First-principles data

Calculations on ordered Sr₀.₅Ca₀.₅TiO₃ (space group I4̄2m) (+1.6% (001) biaxial strain) with rigid-ion Morse (force field) yield a volume of 12 Å³ per atom.

With PET-OMAD-S (machine-learned potential), we obtain for Cd3SeTe2 (space group I-4m2) (-1.2% uniaxial strain along [100]) a volume of 32 Å³ per atom.

With AM05, we obtain for defect chalcopyrite cadmium indium telluride a volume of 35 Å³ per atom. Measurements on CdIn2Te4 (I-4) find a volume of 34.10 Å³/atom (diffraction).

With r2SCAN meta-GGA, we obtain for ordered CdSe₀.₅Te₀.₅ (space group R3m) a volume of 32 Å³ per atom.

Calculations on ordered Na₀.₅Li₂.₅Bi (space group P3m1) with DFT (PBEsol) yield a volume of 22 Å³ per atom.

Calculations on ordered TlIn₀.₅Ga₀.₅Se₂ (space group I4̄2m) with vdW-DF-cx yield a volume of 26 Å³ per atom.

Calculations on Co₅Ni₂SiGe₃ (space group P6̄m2) (under 3 GPa) with PET-OMat-S (machine-learned potential) yield a volume of 12 Å³ per atom.

With DFT (PBEsol), we obtain for Mg₇Li (space group P6̄m2) (-1% (0001) biaxial strain) a volume of 22 Å³ per atom.

With r2SCAN meta-GGA, we obtain for silver chromium disulfide (AgCrS₂) (space group R3m) a volume of 18 Å³ per atom. When it is measured, the volume is 18.11 Å³/atom (diffraction).

With DFT (PBEsol), we obtain for diamond cubic silicon a volume of 20 Å³ per atom. In experiments on it, the volume is 20.02 Å³/atom (300 K, diffraction).

With PET-OMat-S (machine-learned potential), we obtain for Li₂GeWO₆ (space group R3̄) (+2.4% (101̄0) biaxial strain) a volume of 10 Å³ per atom.

Calculations on KScNb₂O₆ (space group P4/mmm) (under 10 GPa) with MACE-MPA-0 (machine-learned potential) yield a volume of 12 Å³ per atom.